Simulation summary

When CuInSnS4 in I-4 is calculated with PET-OMAD-S+D3(BJ) (machine-learned potential) (remark: without LO-TO splitting), the top zone-centre optical mode is 341 cm^-1. In experiments on CuInSnS4 (alloy, Fd-3m), the highest zone-centre phonon is 353 cm⁻¹ (Raman).
When Ga3TeSe2 in Cm is calculated with PET-OMAD-S+D3(BJ) (machine-learned potential) (remark: without LO-TO splitting), the top zone-centre optical mode is 299 cm^-1.
When Mn3Pt2 in P4/mmm is calculated with PET-OMat-S (machine-learned potential) (remark: not the ground state; without LO-TO splitting), the top zone-centre optical mode is 253 cm^-1.
When Cu2ZnI4 in P-42m is calculated with GFN1-xTB (tight binding) (remark: without LO-TO splitting), the top zone-centre optical mode is 186 cm^-1.
When RbAu3Si in R3m (+1.5% biaxial strain in the (11-20) plane, other dimensions held) is calculated with HSE (remark: without LO-TO splitting), the top zone-centre optical mode is 288 cm^-1.
We ran GGA-PBEsol on NaGdSe2 in R-3m (biaxial ε∥ = -0.8%, (0001) plane) (remark: without LO-TO splitting) and found that its top zone-centre optical mode is 184 cm^-1.
We ran HSE on TiZnBi in I4/mmm (+3.6% shear strain between [110] and [001]) (remark: without LO-TO splitting) and found that its top zone-centre optical mode is 275 cm^-1.
We ran PET-OMat-S (machine-learned potential) on RbKO in F-43m (remark: without LO-TO splitting) and found that its top zone-centre optical mode is 183 cm^-1.
We ran GGA-PBEsol on ScVO4 in P2/c (at 6 GPa) (remark: without LO-TO splitting) and found that its top zone-centre optical mode is 866 cm^-1. Measurements on ScVO4 (I41/a) at ambient pressure find a highest zone-centre phonon of 826.1 cm⁻¹ (powder, Raman).
When BaCaN4 in C2 (biaxial ε∥ = -3%, (001) plane) is calculated with r²SCAN (remark: without LO-TO splitting), the top zone-centre optical mode is 1614 cm^-1.
When Cs2AuAs in Cmcm (-1.5% biaxial strain in the (001) plane) is calculated with GGA-PBEsol (remark: without LO-TO splitting), the top zone-centre optical mode is 207 cm^-1.
When PtO2 in P-3m1 (fixed NiO2 cell) is calculated with rVV10 (remark: doubtful: it relaxed to a cell whose proportions differ from the given one's by over 8%; without LO-TO splitting), the top zone-centre optical mode is 585 cm^-1. Measurements on unstrained PtO2 (α, P-3m1) find a highest zone-centre phonon of 560 cm⁻¹ (Eg, highest of Raman-active modes only, Raman scattering).